First-principles data

According to r2SCAN+rVV10, Cr2CCl2 in P-3m1, No. 164 has a calculated band gap E_g of an isolated single layer of 1.45 eV. At the DFT (PBE) level, Hf5Sn2S12 in P2/m, No. 10 shows a net spin moment of 0.00 μB/atom. At the DFT (r2SCAN) level, Ra2LaSbO6 in Fm-3m, No. 225 shows an atomic volume of 16.7 Å^3/atom. At the r2SCAN+U+rVV10 level, Tl4MnI6 in Im-3m, No. 229 shows a maximum local magnetic moment of 4.64 μB, a saturation magnetic polarisation J_s of 0.00 T and an E(lowest non-FM order) − E(FM) of -1 meV per magnetic atom. At the DFT (r2SCAN) level, lutetium oxide fluoride (LuOF) in Pca2_1, No. 29 shows a heat of formation of -4.14 eV atom⁻¹. At the r2SCAN+rVV10 level, KSbSe2 in Pm, No. 6 shows a ρ of 4.34 g/cm^3, a signed distance to the hull of all other phases (positive above) of 57 meV/atom and a cohesive energy of the solid of 3.04 eV atom⁻¹. At the DFT (r2SCAN) level, LaMn3V4O12 in Im-3, No. 204 shows a maximum local magnetic moment of 3.61 μB, a saturation magnetic polarisation J_s of 1.13 T, an absolute value of the spin polarization at E_F of 100 % and an E(lowest non-FM order) − E(FM) of 13 meV per magnetic atom. At the r2SCAN+rVV10 level, Cs2KAu3Sb2 in R-3m, No. 166 shows a heat of formation of -0.49 eV atom⁻¹. According to DFT (r2SCAN), BeCoF5 in P4/n has a heat of formation of -2.69 eV atom⁻¹. According to r2SCAN+U, Na2CoTiO4 in P2/c, No. 13 has a maximum local magnetic moment of 2.61 μB, a saturation magnetic polarisation J_s of 0.00 T and an E(lowest non-FM order) − E(FM) of -1 meV per magnetic atom. At the r2SCAN+rVV10 level, NaBiTe2 in R-3m, No. 166 shows a ρ of 6.27 g/cm^3, a signed distance to the hull of all other phases (positive above) of -62 meV/atom and a cohesive energy of the solid of 2.82 eV atom⁻¹. According to DFT (r2SCAN), TiCo2Pd in P4/mmm, No. 123 has a net spin moment of 0.45 μB/atom. At the r2SCAN+U level, Rb2MnF5 in Cmc21 shows a heat of formation of -2.97 eV atom⁻¹. At the r2SCAN+U fit to orders, mean field level, NiCoF6 in P-1, No. 2 shows a mean-field Curie temperature from energy mapping of 346 K. At the DFT (r2SCAN) level, KMnGaAs2 in I-4m2, No. 119 shows an atomic volume of 23.8 Å^3/atom. At the hybrid DFT (HSE06) level, LaAcS3 in Pnma, No. 62 shows a calculated smallest valence-to-conduction band separation at the same k-point of 1.94 eV. According to hybrid DFT (HSE06), AgBrCl in C2/m, No. 12 has a calculated energy band gap of 1.93 eV. At the hybrid DFT (HSE06) level, MgCr2HfN4 in P2/m, No. 10 shows a heat of formation of -1.16 eV atom⁻¹. At the DFT (r2SCAN) level, Y2Mn6O9 in C2/m, No. 12 shows a maximum local magnetic moment of 4.10 μB, a saturation magnetic polarisation J_s of 0.00 T and an E(lowest non-FM order) − E(FM) of -97 meV per magnetic atom. According to hybrid DFT (HSE06), cadmium dihydroxide (Cd(OH)2) in Cmc2_1, No. 36 has a calculated energy band gap of 3.24 eV. When Cd(OH)2 (P-3m1) is measured, the band gap is 4.45 eV (nanostructure, 40 nm, optical absorption). According to DFT (PBE), Eu2Zn2S3F2 in I-4m2, No. 119 has a net spin moment of 1.55 μB/atom. According to r2SCAN+rVV10, KMnFeF6 in F-43m, No. 216 has a calculated smallest valence-to-conduction band separation at the same k-point of 0.98 eV. According to r2SCAN+rVV10, K3LaP6 in R-3c, No. 167 has an atomic volume of 26.6 Å^3/atom. According to DFT (PBEsol), CrFe3B2 in Fmm2, No. 42 (remark: the magnetic order is undecided) has a net spin moment of 0.00 μB/atom. At the DFT (r2SCAN) level, Sr2CoO3Cl in Pmmn, No. 59 shows a net spin moment of 0.00 μB/atom. According to PBEsol, harmonic, bismuth zinc titanate (Bi2ZnTiO6) in Cm, No. 8 has a softest optical mode frequency at q = 0 in GGA-PBEsol (negative if unstable) of 59 cm-1, a PBEsol wavenumber of the highest mode at q = 0 with no LO-TO correction of 721 cm-1, a min ω_ph(q) over cell-doubling q (PBEsol, < 0 if imaginary) of -30 cm-1, a most negative phonon frequency (PBEsol, 0 if no imaginary modes) of -30 cm-1 and a maximum phonon frequency (PBEsol) of 805 cm-1. According to DFT (r2SCAN), Li2TaF7 in R3m has a calculated smallest valence-to-conduction band separation at the same k-point of 6.47 eV. According to r2SCAN+U, ScCrVO7 in R3, No. 146 has a ρ of 2.39 g/cm^3 and a signed distance to the hull of all other phases (positive above) of 2 meV/atom. At the r2SCAN+D4 level, Ti3Te4 in P-3m1 shows a heat of formation of -0.80 eV atom⁻¹. At the DFT (r2SCAN) level, Zr2Pt in Fd-3m, No. 227 shows a heat of formation of -0.79 eV atom⁻¹. According to DFT (PBE), CsInF4 in P4/mmm, No. 123 has an atomic volume of 20.9 Å^3/atom. According to DFT (r2SCAN), GdCuAs2 in I4/mmm has an atomic volume of 19.1 Å^3/atom.